Computed values

Br8 Ce2 Pu1 (space group C2/m) was studied in r²SCAN+rVV10, where its maximum spin moment within an atomic sphere equals 5.22 μ_B.
O9 Ru2 Sr3 Zn1 (space group P3̄m1) was studied in r²SCAN, where its maximum spin moment within an atomic sphere equals 1.41 μ_B.
Al3 Pu1 (space group R3̄m) was studied in r²SCAN, where its maximum spin moment within an atomic sphere equals 4.99 μ_B.
Within r²SCAN, Ce1 Li3 Pu2 Se6 (space group C2/m) is found to have a maximum spin moment within an atomic sphere of 4.82 μ_B.
Within r²SCAN+rVV10, Br1 Cl5 Ru1 Tl2 (space group Fmm2) is found to have a maximum spin moment within an atomic sphere of 1.28 μ_B.
Within r²SCAN, Co1 Mn2 S4 (space group Imma) is found to have a maximum spin moment within an atomic sphere of 3.98 μ_B, an average spin splitting in the highest 1 eV of occupied states of 0.054 eV, an avg. spin splitting (CBM to CBM + 1 eV) of 0.040 eV, a maximum current spin polarization of 28 % and an altermagnetic stabilisation energy, min E_other − min E_AM of 8.5 meV per magnetic atom.
Al2 Co3 Zr1 (space group P4/mmm) was studied in r²SCAN, where its maximum spin moment within an atomic sphere equals 1.14 μ_B.
RhPt9Cu2 (space group P4/mmm) was studied in r²SCAN, where its maximum spin moment within an atomic sphere equals 0.97 μ_B.
Within r²SCAN+rVV10, Cl1 Mn1 Sb1 Se2 (space group C2/m) is found to have a maximum spin moment within an atomic sphere of 4.42 μ_B.
Ir1 Mn1 O6 Pb1 (space group P3̄1c) was studied in r²SCAN+U, where its maximum spin moment within an atomic sphere equals 2.61 μ_B.
Mn3 Si2 Y1 (space group P6/mmm) was studied in r²SCAN, where its maximum spin moment within an atomic sphere equals 3.08 μ_B.
In1 La2 Mn1 S5 (space group Cmc2₁) was studied in r²SCAN, where its maximum spin moment within an atomic sphere equals 3.99 μ_B and its altermagnetic stabilisation energy, min E_other − min E_AM equals -15 meV per magnetic atom.
Fe4 P12 Sn1 (space group Im3̄) was studied in r²SCAN, where its maximum spin moment within an atomic sphere equals 0.69 μ_B and its altermagnetic stabilisation energy, min E_other − min E_AM equals -29 meV per magnetic atom.
LiFe(PO4)(OH) (space group P-1) was studied in r²SCAN+U, where its maximum spin moment within an atomic sphere equals 4.08 μ_B.
Within r²SCAN+U, Fe1 O7 P2 Sr1 (space group P2₁/c) is found to have a maximum spin moment within an atomic sphere of 3.40 μ_B and an altermagnetic stabilisation energy, min E_other − min E_AM of -0.5 meV per magnetic atom.
Fe2 Ga2 Ir1 Mn2 Ni1 (space group P4̄m2) was studied in r²SCAN, where its maximum spin moment within an atomic sphere equals 3.35 μ_B.
Cr1 Pd4 Pt3 (space group Immm) was studied in r²SCAN, where its maximum spin moment within an atomic sphere equals 3.11 μ_B.
Gd1 O6 Ru1 Sr2 (space group I4/m) was studied in r²SCAN, where its maximum spin moment within an atomic sphere equals 6.80 μ_B.
Within r²SCAN, In1 La1 Sc1 (space group P4/nmm) is found to have a maximum spin moment within an atomic sphere of 0.45 μ_B.
Bi2IrO6 (space group P42/mnm) was studied in r²SCAN, where its maximum spin moment within an atomic sphere equals 0.60 μ_B and its altermagnetic stabilisation energy, min E_other − min E_AM equals -15 meV per magnetic atom.
Within r²SCAN+U+rVV10, I6 Mn1 Pb2 (space group P3̄1m) is found to have a maximum spin moment within an atomic sphere of 4.65 μ_B.
Experiment gives In1 Pd2 U2 (P4/mbm) an ordered moment of 1.4 μB (for U). Within r²SCAN, In1 Pd2 U2 (space group P4/mbm) is found to have a maximum spin moment within an atomic sphere of 2.38 μ_B, an average spin splitting in the highest 1 eV of occupied states of 0.036 eV, an avg. spin splitting (CBM to CBM + 1 eV) of 0.063 eV and a maximum current spin polarization of 10 %.
Ca1 Fe1 O7 P2 (space group P2₁/c) was studied in r²SCAN+U, where its maximum spin moment within an atomic sphere equals 3.49 μ_B, its average spin splitting in the highest 1 eV of occupied states equals 0.000 eV, its avg. spin splitting (CBM to CBM + 1 eV) equals 0.002 eV and its altermagnetic stabilisation energy, min E_other − min E_AM equals 0.0 meV per magnetic atom.
Co1 Mg1 Y3 (space group P1̄) was studied in r²SCAN, where its maximum spin moment within an atomic sphere equals 1.28 μ_B.